At the DFT-r2SCAN level, Hf2TiO6 (space group Pbcn, No. 60) shows a formation energy of -3.66 eV per atom.

At the r²SCAN, harmonic level, TaW2B (space group I4_1/amd, No. 141) shows a top of the phonon spectrum by r2SCAN of 685 cm⁻¹, a lowest phonon among the waves that double the cell (negative if imaginary) by r2SCAN of 25 cm⁻¹ and a ratio of the lowest phonon gap's upper edge to its lower by r2SCAN (1 if there is no gap) of 2.18.

At the DFT-r2SCAN level, silicon dioxide (space group P6_222, No. 180) shows a volume of 13.7 Å³ per atom. As measured, it has a volume of 13.23 Å³/atom (diffraction).

According to DFT-HSE06, VW2Se2S2 (space group P-1, No. 2) has a calculated least direct gap of 1.12 eV.

At the DFT-r2SCAN level, a (112)-oriented surface of AlTi3V2N3 (space group P4/mmm, No. 123) shows a surface energy of 2.00 J/m².

At the DFT-HSE06 level, NbBO4 (space group I4_1/a, No. 88) shows a calculated band gap of 4.00 eV.

At the r²SCAN+U level, InMoO3 (space group R3c) shows a formation energy of -1.90 eV per atom.

At the DFT-r2SCAN level, MgTaCoB6 (space group Pmma, No. 51) shows a largest atomic moment of 0.70 μB, a magnetisation of 0.00 T, a size of the spin polarisation at Fermi level of 0.00 % and a lead of parallel spins over the best other order of -13 meV per magnetic atom.